- In2SiO5 [P-1], Ga substituting for In (site 4 of 4), 1 in 8: HSE calculated width of the largest electronic gap close to E_F 4.243 eV, calculated highest occupied to lowest unoccupied eigenvalue gap 4.243 eV
- Cs2RbGaF6 (cesium rubidium gallium fluoride) [Fm-3m], Cl substitutional on F, 1 out of 18: HSE calculated width of the largest electronic gap close to E_F 7.021 eV, calculated highest occupied to lowest unoccupied eigenvalue gap 7.021 eV
- Sr4IrO6 (strontium iridium oxide) [R-3c], Ag substitutional on Ir, 1 out of 4: HSE calculated width of the largest electronic gap close to E_F 1.542 eV, calculated highest occupied to lowest unoccupied eigenvalue gap 0.090 eV, net μ_spin per cell 6 μB, highest spin magnetic moment among all atomic sites 1.115 μB
- dreyerite (BiVO4), As substitutional on Bi, 1 out of 6: DD-r2SCANH calculated width of the largest electronic gap close to E_F 4.124 eV, calculated highest occupied to lowest unoccupied eigenvalue gap 4.124 eV
- ordered Sn0.5Ge0.5O2 [Cmmm], Al substitutional on Sn, dopant: Al, 25%: BLYP calculated width of the largest electronic gap close to E_F 1.450 eV, calculated highest occupied to lowest unoccupied eigenvalue gap 0.000 eV
- Mg2CdHgTe4 (magnesium cadmium mercury telluride) [Amm2], neutral Li interstitial, 32 atoms/cell: PBEsol+D3(BJ) calculated width of the largest electronic gap close to E_F 0.990 eV, calculated highest occupied to lowest unoccupied eigenvalue gap 0.000 eV
- ordered PbSe0.75Te0.25 [Cmmm], Sb substitutional on Te, 1 out of 4: HSE calculated width of the largest electronic gap close to E_F 0.387 eV, calculated highest occupied to lowest unoccupied eigenvalue gap 0.000 eV
- SrO2 (strontium oxide) [Cmcm], Y substitutional on Sr, 1 out of 12: HSE calculated width of the largest electronic gap close to E_F 3.037 eV, calculated highest occupied to lowest unoccupied eigenvalue gap 3.037 eV, net μ_spin per cell 1 μB, highest spin magnetic moment among all atomic sites 0.501 μB
- α-Si3N4 [P31c], Na substitutional on Si (site 2 of 2), 1 out of 24: GGA-PBEsol (remark: doubtful: the cell isn't fully relaxed) calculated width of the largest electronic gap close to E_F 4.087 eV, calculated highest occupied to lowest unoccupied eigenvalue gap 0.000 eV [expt.: undoped Si3N4 (P31c): optical gap 5.6 eV (powder, diffuse reflectance edge)]
- SrAgBiSe3 (strontium silver bismuth selenide) [P21/m], Sb substitutional on Bi, 1 out of 4: HISS calculated width of the largest electronic gap close to E_F 1.721 eV, calculated highest occupied to lowest unoccupied eigenvalue gap 1.721 eV
- TiC2O6 [P21/c]: r²SCAN (remark: doubtful: it relaxed to a cell whose proportions differ from the given one's by over 8%) calculated width of the largest electronic gap close to E_F 2.317 eV, calculated highest occupied to lowest unoccupied eigenvalue gap 2.317 eV
- BaBiBO4 [P-1]: RS-DDH calculated width of the largest electronic gap close to E_F 5.026 eV, calculated highest occupied to lowest unoccupied eigenvalue gap 5.026 eV